Simulation summary

Li4TeO5 [No. 2]; r2SCAN; magnetic moment 0.0 μB/atom
SrCdO2 [Cmmm]; PBE with ACBN0's U's; mean U of the most electronegative anion's p shell by ACBN0 7.6 eV
MgVO3 [I41/amd]; r2SCAN+U (remark: the magnetic order is undecided); magnetic moment 0.2 μB/atom
MnCsBr3 [No. 194]; PBE; density 4.11 g/cm³; energy above competing phases -15 meV/atom; cohesive energy 3.00 eV/atom [observed: density 4.34 g/cm³ (CsNiCl3 type, X-ray density)]
Pb2Tl2Se3 [No. 166], no spin; r2SCAN+rVV10; density 8.39 g/cm³; cohesive energy 3.28 eV/atom
CoAgF3 [No. 12]; r2SCAN+U (remark: the magnetic order is undecided); largest atomic moment 2.64 μB; magnetisation 0.48 T; lead of parallel spins over the best other order 0.0 meV per magnetic atom
NiAs-type MgTe [No. 194]; r2SCAN+rVV10; calculated band gap 1.4 eV [observed: MgTe (F-43m): band gap 3.67 eV (2 K)]
Bi3O3SF [No. 36]; r2SCAN+rVV10; magnetic moment 0.0 μB/atom